First-principles data

In the lab, unstrained ZnSe (P63mc) shows a volume of 22.39 Å³/atom (diffraction). At the Stillinger-Weber (force field) level, hexagonal ZnSe ((10-10)-plane biaxial strain: -4.5%) shows a mean atomic volume of 21.7 Å^3/atom. At the PBEsol level, Mg<sub>4</sub>SrLa in F-43m, cubic shows a mean atomic volume of 28.8 Å^3/atom. According to vdW-DF-C09, GaAuLaCa in F-43m, cubic has a mean atomic volume of 24.4 Å^3/atom. At the HISS level, VTiCN in R3m (at 2.5 GPa) shows a mean atomic volume of 8.9 Å^3/atom. According to r2SCAN, cubic ZrCaF<sub>6</sub> in Fm-3m, cubic ((001)-plane biaxial strain: +0.8%) has a mean atomic volume of 19.7 Å^3/atom. According to AM05, MgCa<sub>2</sub>N<sub>2</sub> in C2/m, monoclinic ((001)-plane biaxial strain: -0.5%) has a mean atomic volume of 17.0 Å^3/atom. According to BEEF-vdW, Au<sub>2</sub>Ni<sub>3</sub>Y in P6/mmm, hexagonal has a mean atomic volume of 16.7 Å^3/atom. At the r2SCAN+D3(BJ) level, SnTiS<sub>3</sub>Se in Pm, monoclinic (pressure: 8 GPa) shows a mean atomic volume of 19.1 Å^3/atom. According to rev-vdW-DF2, CdSnSe<sub>2</sub> in P6<sub>3</sub>mc, hexagonal has a mean atomic volume of 32.1 Å^3/atom. According to r2SCAN, Na<sub>4</sub>SSe in R-3m, rhombohedral has a mean atomic volume of 24.3 Å^3/atom. At the HSE06 level, Pb<sub>2</sub>SnCGe<sub>2</sub> in I-4m2, tetragonal shows a mean atomic volume of 26.0 Å^3/atom. At the r2SCAN+rVV10 level, In<sub>5</sub>As<sub>3</sub>SO<sub>2</sub> in Pmm2, orthorhombic (+1.6% [100] uniaxial strain) shows a mean atomic volume of 25.9 Å^3/atom. According to PET-MAD-S 1.6 (machine-learned potential), CuBaAs<sub>2</sub> in Cmcm, orthorhombic has a mean atomic volume of 22.7 Å^3/atom. According to MACE-MPA-0 (machine-learned potential), W8Al3B in P422 has a mean atomic volume of 14.5 Å^3/atom. At the PBEsol level, MoNbCN in P-6m2, hexagonal shows a mean atomic volume of 10.5 Å^3/atom. At the HSEsol level, CdMgSTe in P3m1, trigonal shows a mean atomic volume of 28.3 Å^3/atom. In experiments on Ni3Mn (Pm-3m), the volume is 11.60 Å³/atom (diffraction). According to optB88-vdW, L12 Ni<sub>3</sub>Mn has a mean atomic volume of 11.2 Å^3/atom. At the PET-MAD-S 1.6 (machine-learned potential) level, Cu<sub>2</sub>AgLi<sub>2</sub> in I4/mmm, tetragonal shows a mean atomic volume of 13.4 Å^3/atom. At the HISS level, Ta3Ir4Cu in Pmmm shows a mean atomic volume of 15.0 Å^3/atom. According to r2SCAN, Ti6InSi in P-6m2 has a mean atomic volume of 16.7 Å^3/atom. At the PET-MAD-S 1.6 (machine-learned potential) level, InHgPTe in R3m, rhombohedral ((10-10)-plane biaxial strain: -1.5%) shows a mean atomic volume of 29.4 Å^3/atom. According to PBEsol, SrCaO2 in P4/mmm has a mean atomic volume of 15.4 Å^3/atom. At the HSEsol level, InZn<sub>3</sub>Eu in I4mm, tetragonal shows a mean atomic volume of 21.3 Å^3/atom. At the HSE12s level, Al<sub>3</sub>Ga<sub>2</sub>P<sub>2</sub>Sb<sub>3</sub> in R3m, rhombohedral (pressure: 1.5 GPa) shows a mean atomic volume of 24.9 Å^3/atom. At the PET-MAD-S 1.6 (machine-learned potential) level, Mo<sub>2</sub>CaBaN<sub>2</sub> in P-4m2, tetragonal shows a mean atomic volume of 19.2 Å^3/atom. According to PET-OMAD-S (machine-learned potential), Lu<sub>2</sub>Se<sub>3</sub> in C2/m, monoclinic has a mean atomic volume of 26.2 Å^3/atom. Experimentally, BaLiSb (P63/mmc) has a volume of 31.22 Å³/atom (293 K, diffraction). According to AM05, BaLiSb in P6<sub>3</sub>/mmc, hexagonal has a mean atomic volume of 31.2 Å^3/atom. According to PET-MAD-S 1.6 (machine-learned potential), AlWNbTi in P4mm, tetragonal (pressure: 2.5 GPa) has a mean atomic volume of 16.2 Å^3/atom. At the MS-PBEl level, Pd<sub>3</sub>AuW<sub>2</sub> in Pmm2, orthorhombic (+2.4% [001] uniaxial strain) shows a mean atomic volume of 15.2 Å^3/atom. At the r2SCAN level, Ga4AlPN3Sb in Cm shows a mean atomic volume of 15.4 Å^3/atom. At the HSE12s level, SnCr<sub>3</sub>Ge<sub>2</sub> in P6/mmm, hexagonal shows a mean atomic volume of 15.6 Å^3/atom. At the PBEsol level, Mg2Cd3S3Se2 in R3m (-3% biaxial strain in the (0001) plane) shows a mean atomic volume of 24.3 Å^3/atom.